Simulation summary

| Crystal | Space group | Case | Functional | Volume [Å³ per atom] | experimental value |
|---|---|---|---|---|---|
| wurtz-stannite MgCu$_{2}$SiSe$_{4}$ | - | +2.4% uniaxial deformation along [010] | MACE-MPA-0 (machine-learned potential) | 22.8 | unstrained MgCu2SiSe4 (Pmn21): volume = 21.98 Å³/atom (293 K, diffraction) |
| K$_{2}$SnHfSe$_{4}$ | P2/m | - | DFT (PBEsol) | 27.3 | - |
| Ga2AlB2As5 | Cm | - | MS-PBEl | 19.1 | - |
| ScRh$_{3}$B$_{2}$ | P6/mmm | - | r2SCAN+SOC | 12.6 | - |
| CaAu$_{5}$ | P6/mmm | - | DFT (PBEsol) | 20.1 | - |
| oxygen (O) | C2/m | - | BEEF-vdW | 13.3 | - |
| SnC5Si2 | Amm2 | - | DFT (r2SCAN) | 12.9 | - |
| CsPbTlCl$_{6}$ | P312 | - | r2SCAN+SOC | 38.0 | - |